Simulation summary

Crystal	Symmetry	System	Theory	Remark	Result	lab value
cesium thallium antimonide CsTl4Sb2	Cmmm	-	r²SCAN+rVV10, from the Fermi surface	-	mean plasma frequency 2.89 eV	-
α-SnS	Pnma	-	r²SCAN+rVV10	-	V/N 25 A^3/atom	volume 24.54 Å³/atom (diffraction)
intermetallic La2Mn2Co15 (11-20) surface	R-3m	-	r²SCAN	-	surface energy γ 1.9 J/m^2	-
intermetallic Ta6Mo	C2/m	-	r²SCAN, from the Fermi surface	-	mean plasma frequency 6.35 eV	-
calcium niobium oxide CaNb2O4	Pbcm	-	HSE06	-	calculated VBM–CBM gap 2.1 eV	-
calcium vanadium oxide Ca2V3O8	C2/m	-	Boltzmann equation in the hybrid HSE06	without scattering by spins, k-mesh untested	ratio of the largest to the smallest principal lattice thermal conductivity at room temperature calculated with the HSE06 hybrid functional 1.21; HSE06 lattice thermal conductivity along the least conductive direction at room temperature 4.72 W/m·K; direction-averaged lattice thermal conductivity κ_lat at room temperature from the HSE06 phonon BTE 5.12 W/m·K	-
GeS	Cmcm	-	r²SCAN+D4	-	net magnetization 0.0 Bohr magnetons per atom	-
strontium thorium nitride SrThN2	R-3m	-	r²SCAN	-	E_f -1.5 eV atom⁻¹	-
gallium selenide Ga3Se4	P-43m	-	r²SCAN+rVV10	-	ρ_calc 4.93 g/cm3; E_hull (compound itself excluded from the hull) 141 meV atom⁻¹; atomisation energy per atom 3.39 eV atom⁻¹; Fermi-level density of states 0.36 per eV per atom	-
zinc cobalt iron oxide Zn3CoFe8O16	P-4m2	-	Boltzmann equation in r²SCAN+U	-	proportion of κ_lat due to intermode phonon tunnelling at room temperature (Boltzmann transport, r²SCAN+U) 3.00 %; r2SCAN+U BTE mode-averaged phonon linewidth normalized by frequency at room temperature 1.90 %	-
intermetallic Ba6Pt2Zn	P-31m	-	r²SCAN	-	highest magnetic moment on any atom 0.08 μB; μ0M 0.00 T; abs((N_↑ − N_↓)/(N_↑ + N_↓)) at EF 3 %; lowest energy among non-FM spin configurations, referenced to FM 8 meV per magnetic atom	-
intermetallic Fe2Ga3	P-3m1	-	r²SCAN	-	shear modulus μ 61 GPa; modulus of elasticity in tension 153 GPa	-
platinum manganese silicide Pt2MnSi	Cmcm	-	r²SCAN	the magnetic order is undecided	highest magnetic moment on any atom 4.09 μB; μ0M 0.82 T; abs((N_↑ − N_↓)/(N_↑ + N_↓)) at EF 25 %; lowest energy among non-FM spin configurations, referenced to FM 0.0 meV per magnetic atom	-
Li4Ni3Ti3Nb2O16	Cm	-	r²SCAN+U	-	E_f -2.6 eV atom⁻¹	-
MgZn2P2	P-3m1	-	r²SCAN+rVV10	-	highest principal lattice thermal conductivity (LTC) at room temperature from an r2SCAN phonon BTE calculation 4.35 W/m·K	-
scandium rhodium telluride Sc6RhTe2	P-62m	-	r²SCAN	-	width of the photon-energy interval showing hyperbolic behaviour 0.00 eV; metric chroma (C*) 10; L* colour parameter 71.9; a* (+ red, − green) 7; b* color value (+ yellow, − blue) 7; minimum plasma energy over polarizations 1.48 eV	-
Sr2AlSbO6	I4/m	donors: 5, acceptors: 5, bias: 0.3	Kwant, on bands from HSE06 with spin-orbit coupling	or more	zero-bias tunneling resistance 5 log₁₀ of Ω cm²	-
niobium manganese boride NbMn2B4	Immm	-	Meep, on r²SCAN	-	WGP ER (λ = 365 nm) 28.9 dB; wire-grid transmission for the passed polarisation at 365 nm 65 %	-
Zn2NiSeO6	C2/c	-	Boltzmann equation in the hybrid HSE06	without scattering by spins	max-to-min anisotropy ratio of the phonon thermal conductivity at room temperature from HSE06 BTE calculations 1.40; smallest eigenvalue of κ_lat (HSE06, phonon BTE, T = 300 K) 10.34 W/m·K; directionally averaged HSE06 κL at room temperature 12.75 W/m·K	-
ν-DyBO3	P-1	-	r²SCAN0	-	ρ_calc 6.74 g/cm3; E_hull (compound itself excluded from the hull) 33 meV atom⁻¹	density 7.113 g/cm³ (χ-DyBO3 (triclinic), polymorph made under high pressure)
ZnBeSi2N4	Pc	(100) surface	r²SCAN	-	surface energy γ 2.3 J/m^2	-
Cu2CoSiO5	C2/m	-	Boltzmann equation in the hybrid HSE06	-	κC/(κP + κC) at room temperature (phonon BTE, HSE06) 16.50 %; avg. phonon linewidth/frequency (300 K, BTE, HSE06) 4.81 %	-
calcium tantalum molybdenum oxide Ca2TaMoO6	P21/m	-	r²SCAN	-	highest magnetic moment on any atom 1.43 μB; μ0M 0.00 T; lowest energy among non-FM spin configurations, referenced to FM -140 meV per magnetic atom	-
indium telluride In3Te4	C2/m	-	r²SCAN	-	ρ_calc 6.41 g/cm3; E_hull (compound itself excluded from the hull) 63 meV atom⁻¹; atomisation energy per atom 2.72 eV atom⁻¹; Fermi-level density of states 0.20 per eV per atom	-
lanthanum indium oxide La4In2O	I4/mmm	-	r²SCAN	-	mean interband contribution to Im ε between 800 and 2500 nm 31.4; average C_abs/V of a small sphere in water (λ = 700–1350 nm) 6.9 μm² per μm³; average C_abs/V of a small sphere in water (λ = 400–700 nm) 23.6 μm² per μm³	-
magnesium hafnium nitride MgHf4N5	I4/m	-	r²SCAN	-	ρ(300 K) 17 micro-ohm cm	-
SiS2	Fdd2	gap: HSE06, wavelength: 589, thickness: 500	an independent-particle absorption spectrum (r²SCAN, shifted to HSE06's gap)	-	calculated absorption onset relative to the band gap 0.15 eV; index of refraction n for 589 nm light 2.27; 589 nm birefringence 0.067	-
potassium aluminum telluride KAlTe2	I4/mcm	-	r²SCAN+rVV10	-	ρ_calc 4.21 g/cm3; atomisation energy per atom 3.37 eV atom⁻¹	-
telluronevskite (Bi3TeSe2)	-	-	r²SCAN+D4	-	ρ_calc 7.90 g/cm3; E_hull (compound itself excluded from the hull) 3 meV atom⁻¹; Fermi-level density of states 0.05 per eV per atom	-
AgInSnSe4	I-4	-	HSE06+D3	-	calculated VBM–CBM gap 1.6 eV	AgInSnSe4 (tetragonal): band gap 0.94 eV
DyPt2Ge2	I4/mmm	-	r²SCAN+rVV10	-	V/N 18 A^3/atom	-
BiTeCl	P63mc	-	r²SCAN+rVV10	-	V/N 33 A^3/atom	-